First-principles data

La4MgSi4 (Pnma) by DFT-r2SCAN → shear modulus 25 GPa, Young's modulus 65 GPa
HfTi5N6 (C2/m) by DFT-r2SCAN → shear modulus 188 GPa, Young's modulus 462 GPa
SrNb2Se4 (P2_1/m) by r²SCAN+rVV10 → shear modulus 30 GPa, Young's modulus 79 GPa
Sc4AsSe4 (I4/m) by DFT-r2SCAN → shear modulus 46 GPa, Young's modulus 112 GPa
Cu2Cd2Zn5GeS10 (C2) by r²SCAN+rVV10 → shear modulus 30 GPa, Young's modulus 80 GPa
ScIn7O12 (R-3) by DFT-r2SCAN → shear modulus 71 GPa, Young's modulus 187 GPa
Mn4Ni7Ge6 (Im-3m) by DFT-r2SCAN → shear modulus 71 GPa, Young's modulus 181 GPa
YPd5Hg2 (I4/mmm) by DFT-r2SCAN → shear modulus 41 GPa, Young's modulus 110 GPa
Fe3Si (Fm-3m) by DFT-r2SCAN → shear modulus 49 GPa, Young's modulus 136 GPa; vs observed: shear modulus 88 GPa (experimental value quoted from Rausch and Kayser), Young's modulus 228 GPa (experimental value quoted from Rausch and Kayser)
Nb8Ga3N4 (P-6m2) by DFT-r2SCAN → shear modulus 95 GPa, Young's modulus 247 GPa
CuPS3 (P4_2/mnm) by r²SCAN+rVV10 → shear modulus 17 GPa, Young's modulus 44 GPa
LiNi8Ga3O16 (C2) by DFT-r2SCAN → shear modulus 63 GPa, Young's modulus 169 GPa
LiYS2 (C2/m) by r²SCAN+rVV10 → shear modulus 37 GPa, Young's modulus 91 GPa
Ca2RuO4 (P21/c) by DFT-r2SCAN → shear modulus 44 GPa, Young's modulus 120 GPa
Cs2MgSiTe4 (I-42m) by r²SCAN+rVV10 → shear modulus 11 GPa, Young's modulus 27 GPa
Sr6Ge5N2 (Pmmn) by DFT-r2SCAN → shear modulus 34 GPa, Young's modulus 83 GPa